DFT results

TlHSnF6 (P1), neutral Tl vacancy, 36-atom cell by HSE06 → calculated widest DOS gap near the Fermi level EF 3.474 eV, calculated E_gap (HOMO-LUMO) 1.450 eV, cell spin magnetic moment 1 μB, maximum atom-resolved spin moment 0.348 μB
TiS3 (P21/m), Pt substituting for S (site 1 of 3), 1 in 24 by GFN1-xTB (tight binding) → calculated widest DOS gap near the Fermi level EF 0.490 eV, calculated E_gap (HOMO-LUMO) 0.490 eV; vs experiment: undoped TiS3 (P21/m): optical gap 1.0 eV (rounded literature value)
Cd2HgTe3 (Cm), neutral Te vacancy (site 1 of 6), 36-atom cell by r2SCAN → calculated widest DOS gap near the Fermi level EF 0.946 eV, calculated E_gap (HOMO-LUMO) 0.946 eV
pyrite-type MgSe2 (Pa-3), I substituting for Se, 1 in 16 by HSE06@PBE → calculated widest DOS gap near the Fermi level EF 1.137 eV, calculated E_gap (HOMO-LUMO) 1.137 eV, cell spin magnetic moment 1 μB, maximum atom-resolved spin moment 0.264 μB
Zn2AlNO2 (Cmc2_1), Cu incorporated on the Zn sublattice, 1 in 12 by DD-RSH-CAM (remark: doubtful) → calculated widest DOS gap near the Fermi level EF 4.484 eV
Y2SSe2 (Immm), neutral S-on-Se antisite, 35-atom cell by r2SCAN → calculated widest DOS gap near the Fermi level EF 1.540 eV, calculated E_gap (HOMO-LUMO) 1.540 eV
SnZnSeTe (Cm), neutral Zn vacancy, 36-atom cell by LDA → calculated widest DOS gap near the Fermi level EF 0.350 eV, calculated E_gap (HOMO-LUMO) 0.350 eV
HfZrSSe3 (P3m1), neutral O interstitial, 48-atom cell by PBEsol0 → calculated widest DOS gap near the Fermi level EF 1.080 eV, calculated E_gap (HOMO-LUMO) 1.080 eV
AlBN2 (P-4m2) by r2SCAN0 → calculated widest DOS gap near the Fermi level EF 5.052 eV, calculated E_gap (HOMO-LUMO) 5.052 eV
BaSrTl2I6 (R3) by r2SCAN+D3(BJ)-ATM → calculated widest DOS gap near the Fermi level EF 4.001 eV, calculated E_gap (HOMO-LUMO) 4.001 eV
cubic SrTiO3 (Pm-3m), In substituting for Sr, 1 in 8 by DD-RSH-CAM (remark: doubtful) → calculated widest DOS gap near the Fermi level EF 1.606 eV; vs experiment: undoped SrTiO3 (Pm-3m): band gap 3.2 eV (298 K)
LiCuIn2S4 (I-4) by HSE06 → calculated widest DOS gap near the Fermi level EF 2.009 eV, calculated E_gap (HOMO-LUMO) 2.009 eV
Mg3Nb6O11 (P-3m1), Br incorporated on the O sublattice (next to 1 Mg and 3 Nb), 1 in 22 by r2SCANh (remark: doubtful: the moment doesn't fit the electron count, so bands are partly filled on this k-mesh) → calculated widest DOS gap near the Fermi level EF 0.676 eV, calculated E_gap (HOMO-LUMO) 0.000 eV, cell spin magnetic moment 0.776 μB, maximum atom-resolved spin moment 0.047 μB
SrPbCdO2Cl2 (Cm), neutral Pb on the Cd site, 28-atom cell by HISS → calculated widest DOS gap near the Fermi level EF 3.944 eV, calculated E_gap (HOMO-LUMO) 3.944 eV
ordered Hf0.8Zr0.2S2 (P-3m1), Nb incorporated on the Hf sublattice (site 1 of 2), 1 in 12 by rVV10 (remark: doubtful: the moment doesn't fit the electron count, so bands are partly filled on this k-mesh) → calculated widest DOS gap near the Fermi level EF 0.486 eV, calculated E_gap (HOMO-LUMO) 0.000 eV
Sc2CdSe4 (I4_1/amd), Ca incorporated on the Sc sublattice, 1 in 8 by LDA → calculated widest DOS gap near the Fermi level EF 0.323 eV, calculated E_gap (HOMO-LUMO) 0.000 eV
Hg6SSe5 (C2) by rVV10 → calculated widest DOS gap near the Fermi level EF 0.645 eV, calculated E_gap (HOMO-LUMO) 0.645 eV
Pb7SeTe6 (P-1) by HSE06 → calculated widest DOS gap near the Fermi level EF 1.113 eV, calculated E_gap (HOMO-LUMO) 1.113 eV
Sr2MnAsO6 (I4/m) by r2SCAN0 → calculated widest DOS gap near the Fermi level EF 2.792 eV, calculated E_gap (HOMO-LUMO) 2.792 eV, maximum atom-resolved spin moment 3.495 μB
NaMg15C24 (Cm) by mBEEF (remark: doubtful: the moment doesn't fit the electron count, so bands are partly filled on this k-mesh) → calculated widest DOS gap near the Fermi level EF 1.831 eV, calculated E_gap (HOMO-LUMO) 0.000 eV
CdZn5S2Se4 (P3m1), neutral Cd on the Zn site (site 4 of 5), 36-atom cell by r2SCANh → calculated widest DOS gap near the Fermi level EF 2.344 eV, calculated E_gap (HOMO-LUMO) 2.344 eV
CsKCd2P2 (P-3m1) by r2SCAN → calculated widest DOS gap near the Fermi level EF 0.701 eV, calculated E_gap (HOMO-LUMO) 0.701 eV
silver tetracyanoborate (AgBC4N4) (P-43m), Cl incorporated on the N sublattice, 1 in 16 by DD-r2SCANH → calculated widest DOS gap near the Fermi level EF 5.112 eV, calculated E_gap (HOMO-LUMO) 5.112 eV
VAl2Cl8 (C2/c), neutral vanadium on the Al site, 44-atom cell by HSE06+D3(BJ) → calculated widest DOS gap near the Fermi level EF 2.801 eV, calculated E_gap (HOMO-LUMO) 2.801 eV, cell spin magnetic moment 14 μB, maximum atom-resolved spin moment 2.662 μB
chalcopyrite CuAlSe2 (I-42d), As substituting for Cu, 12.5% As by HSE06 → calculated widest DOS gap near the Fermi level EF 1.655 eV, calculated E_gap (HOMO-LUMO) 1.655 eV; vs experiment: undoped CuAlSe2 (I-42d): band gap 2.67 eV (direct)
Sr2CaMoO6 (P21/c), Lu substituting for Sr, 1 in 8 by HSEsol → calculated widest DOS gap near the Fermi level EF 2.872 eV, calculated E_gap (HOMO-LUMO) 0.134 eV, cell spin magnetic moment 1 μB, maximum atom-resolved spin moment 0.521 μB; vs experiment: undoped Sr2CaMoO6 (P21/c): band gap 2.7 eV (powder, diffuse reflectance)
BeZnTe2 (P-4m2), neutral Be on the Te site, 32-atom cell by HSE06 → calculated widest DOS gap near the Fermi level EF 0.800 eV, calculated E_gap (HOMO-LUMO) 0.800 eV, cell spin magnetic moment 2 μB, maximum atom-resolved spin moment 0.435 μB
MgCd3SeTe3 (R3m), neutral Te vacancy (site 3 of 3), 32-atom cell by TASK → calculated widest DOS gap near the Fermi level EF 1.339 eV, calculated E_gap (HOMO-LUMO) 1.339 eV
PbCd5Se6 (R3), neutral Se interstitial, 24-atom cell by optB86b-vdW → calculated widest DOS gap near the Fermi level EF 0.444 eV, calculated E_gap (HOMO-LUMO) 0.444 eV
alpha-tin(II) sulfide by HSE06 → calculated widest DOS gap near the Fermi level EF 1.394 eV, calculated E_gap (HOMO-LUMO) 1.394 eV; vs experiment: band gap 1.09 eV (orthorhombic, 300 K)
Ga6Se5S, 2D slab by PBEsol → calculated widest DOS gap near the Fermi level EF 2.126 eV, calculated E_gap (HOMO-LUMO) 2.126 eV
α-gallia (R-3c), Nb incorporated on the Ga sublattice, 1 in 16 by r2SCAN → calculated widest DOS gap near the Fermi level EF 3.571 eV, calculated E_gap (HOMO-LUMO) 0.000 eV; vs experiment: undoped Ga2O3 (α, corundum, R-3c): band gap 5.1 eV